Calculated properties

trigonal Ti2N (P-31m) by PBEsol → bulk modulus 215 GPa
monoclinic SrYAgSe3 (C2/m) by PET-MAD-S 1.6 (machine-learned potential) → bulk modulus 51 GPa
hexagonal LuZrZn6 (P-6m2) by MACE-MPA-0 (machine-learned potential) (remark: doubtful: the cell is unstable against strain in DFT) → bulk modulus 77 GPa
trigonal ordered RuTa0.5Nb0.5N2 (P3m1) by SevenNet-l3i5 (machine-learned potential) (remark: doubtful: it relaxed to a cell whose proportions differ from the given one's by over 8%) → bulk modulus 218 GPa
triclinic MgCd3Zn2Se6 (P1) by PBEsol → bulk modulus 55 GPa
tetragonal ordered Rb0.5Na0.5ZnP (P4mm) by PBEsol → bulk modulus 29 GPa
LaTiPd2 (P4/mmm) by PBEsol → bulk modulus 111 GPa
tetragonal CaLu2Au3 (P4/mmm) by PET-MAD-S 1.6 (machine-learned potential) → bulk modulus 71 GPa
orthorhombic LaNi4Zn (Cmmm) by MACE-MPA-0 (machine-learned potential) → bulk modulus 116 GPa
tetragonal Ti4VC4 (I4/m) by PBEsol → bulk modulus 224 GPa
Mn2FePt9 (P-3m1) by PBEsol → bulk modulus 255 GPa
CaAlGaPo4 (I222) by PBEsol → bulk modulus 29 GPa
CdCu2SiSe4 (I-42m) by LDA → bulk modulus 75 GPa
cubic La3YP4 (Pm-3m) by r2SCAN → bulk modulus 78 GPa
Sr3CaS4 (P4/mmm) by PBEsol → bulk modulus 55 GPa
tetragonal TaW7 (P4/mmm) by EAM (force field) → bulk modulus 294 GPa
tetragonal CsK4CuO2S (P4/mmm) by HISS+SOC → bulk modulus 28 GPa
monoclinic ordered Cu2ZnSiSe0.5S3.5 (Pm) by PBEsol → bulk modulus 88 GPa
ZrZn2Si (P4/mmm) by PET-OMat-S (machine-learned potential) → bulk modulus 98 GPa
tetragonal HfZrGe (P4/nmm) by PBEsol → bulk modulus 129 GPa
rhombohedral Bi2Se3 (R-3c) by PBEsol → bulk modulus 49 GPa; vs experimental value: Bi2Se3 (rhombohedral tetradymite, R-3m): bulk modulus = 53 GPa (300 K, high-pressure powder XRD)
monoclinic YScSi2O7 (C2) by PET-OMAD-S (machine-learned potential) → bulk modulus 145 GPa
trigonal RuCo3Ni2 (P3m1) by PBEsol → bulk modulus 248 GPa
orthorhombic PdO2F (C2221) by PBEsol → bulk modulus 76 GPa
monoclinic Cu2HgIn2Se3S2 (Cm) by PBEsol → bulk modulus 64 GPa
monoclinic MoCu2 (C2/c) by PBEsol → bulk modulus 204 GPa
TiPtNiAl (F-43m) by PET-OMat-S (machine-learned potential) → bulk modulus 175 GPa
Ta2NbMoP4 (P3m1) by PET-MAD-S 1.6 (machine-learned potential) → bulk modulus 172 GPa
monoclinic Mg2Ge2P3N (C2) by PBEsol → bulk modulus 81 GPa
PtSiS (Pca21) by SevenNet-0+D3(BJ) (machine-learned potential) → bulk modulus 167 GPa
orthorhombic YScSn2 (Amm2) by SevenNet-0 (machine-learned potential) → bulk modulus 64 GPa
rhombohedral Al3B4N7 (R3m) by PBEsol → bulk modulus 267 GPa